Compound	Symmetry	System	lab value	Method	Remark	Result
Ti2Ir3CuSi4	P-4m2, no. 115	-	-	PET-OMat-S (machine-learned potential)	-	bulk modulus B 177 GPa
Cr7Ge	Pm-3	-	-	r2SCAN+rVV10	-	E_form 0.23 eV/atom
GdInS2	R-3m, no. 166	-	-	HSE	-	highest spin magnetic moment among all atomic sites 6.866 μ_B
α-PbO2	-	-	PbO2 (β, P42/mnm): optical gap = 1.7 eV	SCAN+rVV10	-	theoretical bandgap 0.00 eV
CrOsCo4Al2	R-3m, no. 166	-	-	LDA+SOC	-	net spin moment 0.89 μB per atom
cubic Laves phase YNi2	-	-	volume = 15.26 Å³/atom (diffraction)	vdW-DF2	-	V/N 16.3 A^3/atom
CoNiAuAgSn4	Cm, no. 8	-	-	r²SCAN	-	density of states N(E) averaged over approximately E_F ± 0.2 eV 0.521 states/eV per atom
CsCuIrCl6	P312	-	-	GGA-PBEsol	-	lowest ω_opt(Γ) (< 0 if imaginary) -78.80 cm⁻¹
CaPb4Te5	I4/m, no. 87	-	-	SCAN	-	median photon energy hν for optical transitions 2.329 eV
C20H20F6O4PS12	P-1, no. 2	-	-	r2SCAN+D3(BJ)	-	lowest ω_opt(Γ) (< 0 if imaginary) 36.29 cm⁻¹
PbHfS3	R3m	-	PbHfS3 (Pnma): volume = 23.40 Å³/atom (diffraction)	GGA-PBEsol	-	V/N 24.9 A^3/atom
ReSTe	P-6m2, no. 187	-	-	PET-OMat-S (machine-learned potential)	doubtful: it includes the strain energy of another functional's geometry	E_form -0.01 eV/atom
ZnWSe4	P2_12_12, no. 18	-	-	GGA-PBEsol	-	density of states N(E) averaged over approximately E_F ± 0.4 eV 0.487 states/eV per atom; relative energy E_rel (reference: P2/c ordering) -4.517 meV/atom
Gd3Se2F4	I4/mmm	-	-	SevenNet-0 (machine-learned potential)	-	E_form -3.11 eV/atom
Rb2PbHfSe4	P2/m, no. 10	with the lattice vectors of K2PbHfSe4	-	r²SCAN	-	bulk modulus B 49 GPa
Sc2Pb	P4/nmm, no. 129	with the lattice vectors of Sc2Sb	-	LDA	-	density of states N(E) averaged over approximately E_F ± 0.2 eV 0.771 states/eV per atom
Mg2Pt9Ni	P4/mmm, no. 123	-	-	PET-OMat-S (machine-learned potential)	-	E_form -0.42 eV/atom
Ga3AlN3P	Imm2, no. 44	ordering with Cm symmetry, 42% of pairs unlike	-	r²SCAN	-	relative energy E_rel (reference: R3m ordering) 25.85 meV/atom
MgZrCoIn	P4/nmm, no. 129	-	-	PBEsol+DMFT	-	largest persistent d-electron local moment in the paramagnet 0.059 μ_B; maximum instantaneous local moment of a d shell 1.466 μ_B; quasiparticle mass enhancement 1.176
TlTiSe2	C2/c	-	-	GGA-PBEsol	-	V/N 27.7 A^3/atom
Ti2Fe	I4/mmm	-	-	SCAN+rVV10	-	density of states N(E) averaged over approximately E_F ± 0.2 eV 1.085 states/eV per atom; mean magnitude of the group velocity on the Fermi surface 2.619 10⁵ m/s
Hf5TaSiC3	P3m1, no. 156	-	-	GGA-PBEsol	-	density of states N(E) averaged over approximately E_F ± 0.2 eV 0.487 states/eV per atom
Pt6Ga8Si	R-3, no. 148	-	-	SCAN+rVV10	-	density of states N(E) averaged over approximately E_F ± 0.4 eV 0.199 states/eV per atom
IrGa4Al	I4/mcm, no. 140	-1.2% (001) biaxial strain	-	r²SCAN	-	lattice strain Δd/d_0 of the (001) planes 0.863 %